First-principles data

- SiC (space group P4̄m2, no. 115): MS2 cell volume per atom 10.5 Å³ per atom; vs experimental value: SiC (R3m): volume = 10.33 Å³/atom (diffraction)
- TaCo (space group Pm3̄m, no. 221), -3% biaxial strain in the (001) plane: EAM (force field) (remark: not the ground state) cell volume per atom 14.2 Å³ per atom
- MnGe2 (space group I4/mmm): DFT-HSE06 (remark: doubtful) cell volume per atom 17.2 Å³ per atom
- zinc-blende InSb (space group F-43m), -0.8% biaxial strain in the (110) plane: DFT-PBEsol cell volume per atom 33.9 Å³ per atom; vs experimental value: unstrained InSb (F-43m): volume = 33.85 Å³/atom (diffraction)